Calculated properties

- calcite CaCO3: SevenNet-0+D3(BJ) (machine-learned potential) volume 12.4 Å³ per atom [expt.: volume 12.14 Å³/atom (diffraction)]